Benchmark for KV4O10 (Cmcm)

Volume: calculated: SCAN 13.12 Å³/atom; DFT-PBEsol 13.1 Å³/atom; vdW-DF3-opt2 13.1 Å³/atom; DFT-PBE 14.07 Å³/atom; BEEF-vdW 14.36 Å³/atom; r2SCANh 13.14 Å³/atom; DFT (LDA) 12.41 Å³/atom; revTPSS 13.52 Å³/atom; PBE+D3 13.32 Å³/atom; r2SCAN+D3 13.02 Å³/atom; DFT-HSE06 13.43 Å³/atom; HSE06+D3 12.78 Å³/atom; DFT-r2SCAN 13.25 Å³/atom; PBE0 13.4 Å³/atom | expt.: 13.26 Å³/atom (diffraction)